Calculated properties

1. Mg$_{4}$Te$_{2}$I$_{3}$Br [Cm, no. 8]: evGW0@r2SCAN calculated smallest direct gap 2.943 eV
2. UWN$_{4}$ [P4/mmm, no. 123]: r²SCAN density of states within about 0.2 eV of the Fermi level 0.284 states/eV per atom
3. Nb$_{2}$Zr$_{2}$CN$_{3}$ [R$\bar{3}$m, no. 166]: PET-MAD-S 1.6 (machine-learned potential) energy of formation -1.4 eV/atom
4. XeC$_{2}$O$_{4}$F$_{2}$ [C2/m, no. 12], pressure: 1 GPa: r2SCAN+D3(BJ) lowest optical phonon at the zone centre (negative if imaginary) 63.50 cm⁻¹
5. GeH$_{3}$Cl [Cmc2$_{1}$, no. 36], pressure: 4 GPa: MGGAC (remark: doubtful) hole mass (harmonic mean over directions) 1.052 m_e
6. MgMn$_{2}$Hg$_{2}$Te$_{5}$ [Cm, no. 8], using the MgCd$_{2}$Hg$_{2}$Te$_{5}$ cell parameters: HSE calculated band gap 1.1 eV
7. CoCrRhSe$_{4}$ [Cm, no. 8]: PET-OMat-S (machine-learned potential) bulk modulus 77 GPa
8. Hg$_{2}$Mg$_{2}$SeTe$_{3}$ [P3m1, no. 156]: HSE calculated smallest direct gap 0.534 eV
9. CO$_{2}$ [Pbcn, no. 60]: M08-SO calculated band gap 10.8 eV
10. Mg2V2O7 [C2/m]: r²SCAN (remark: doubtful) mean electron mass 2.30 m_e
11. ZrTa2Al4 [I4/mmm]: SevenNet-0 (machine-learned potential) (remark: without LO-TO splitting) top optical phonon 357 cm-1
12. beta1-Ni$_{3}$Si, +2% biaxial strain in (110), no Poisson relaxation: AM05 density of states within about 0.2 eV of the Fermi level 0.590 states/eV per atom, mean Fermi velocity 1.441 10⁵ m/s, energy relative to the unstrained cell 15.26 meV/atom, mean in-plane stress, positive in tension 10.99 GPa
13. Sc$_{2}$Se$_{2}$Te [Immm, no. 71]: DFT-LDA bulk modulus 49 GPa
14. La$_{4}$GeZrO$_{10}$ [Amm2, no. 38]: r²SCAN volume 17 Å³/atom
15. Ti$_{2}$TaNbCo$_{12}$ [P4/mmm, no. 123], +0.8% strain applied along the [100] axis: SevenNet-0 (machine-learned potential) volume 12 Å³/atom
16. C$_{14}$H$_{12}$O$_{8}$S$_{4}$ [P$\bar{1}$, no. 2], +1% strain applied along the [001] axis: r2SCAN+D4 volume 11 Å³/atom; vs measured: unstrained C14H12O8S4 (P-1): volume 11.43 Å³/atom (100 K, diffraction)
17. MgGe$_{5}$O$_{6}$ [P4mm, no. 99], pressure: 3 GPa: r2SCAN+rVV10 lattice constant a 3.591 Å, lattice constant c 12.31 Å, density 5.058 g/cm³, mean distance to the nearest neighbour 2.010 Å, mean distance from the Ge site to its 4 nearest neighbours 2.056 Å
18. Li$_{2}$PbSnS$_{2}$Se$_{2}$ [P$\bar{4}$2$_{1}$m, no. 113]: PBE0 (remark: doubtful: it includes the strain energy of another functional's geometry) energy relative to the C2 order -7.225 meV/atom
19. MgZrCo$_{2}$ [Fm$\bar{3}$m, no. 225], biaxial ε$_{∥}$ = +1.5%, (110) plane: OFR2 calculated band gap 0.0 eV
20. SrCaCoMoO6 [P4/n]: GGA-PBEsol net moment 0.3 μB/atom
21. BaAg$_{2}$SiS$_{3}$Se [Cmm2, no. 35]: HSE lattice constant a 9.620 Å, lattice constant b 9.746 Å, lattice constant c 8.222 Å, density 4.793 g/cm³, mean distance to the nearest neighbour 2.412 Å
22. EuC$_{2}$ [C2/c, no. 15]: r²SCAN energy of formation -0.3 eV/atom; vs measured: EuC2 (phase not stated): formation enthalpy -15 kcal/mol (298 K)
23. Cu2ZnSiTe4 [Aem2]: HSE calculated band gap 1.1 eV; vs measured: Cu2ZnSiTe4 (tetragonal, I-42m): band gap 1.47 eV
24. Cd$_{3}$ZnS$_{2}$Te$_{2}$ [R3m, no. 160]: WC volume 28 Å³/atom
25. YNiGe$_{2}$ [Cmcm, no. 63]: MACE-MPA-0 (machine-learned potential) energy of formation -0.7 eV/atom
26. Mg2PdAl [P63/mmc]: HISS calculated band gap 0.0 eV
27. CdHfF$_{6}$ [P4/mmm, no. 123], biaxial ε$_{∥}$ = -1.5%, (001) plane: SevenNet-0+D3(BJ) (machine-learned potential) energy relative to the unstrained cell 6.486 meV/atom, mean in-plane stress, positive in tension -3.452 GPa
28. BaAg2CuF8 [I-4]: HSE largest spin moment on one atom 0.799 μB
29. WPt$_{2}$Co [Cmcm, no. 63]: r2SCAN+rVV10 net moment 0.5 μB/atom
30. CsKVF2Br4 [I-4m2]: r²SCAN (remark: doubtful) mean electron mass 8.75 m_e
31. Pb$_{4}$CdS$_{3}$Se$_{2}$ [I4/mmm, no. 139], +2.4% strain applied along the [001] axis: PET-OMat-S (machine-learned potential) energy relative to the unstrained cell 3.166 meV/atom, uniaxial stress, positive in tension 1.354 GPa
32. Ta$_{4}$Se$_{3}$S$_{5}$ [Cm, no. 8], ordered Cm structure with 50% unlike-atom pairs: TM (remark: doubtful: it includes the strain energy of another functional's geometry) energy relative to the Cm order with 58% unlike pairs 1.206 meV/atom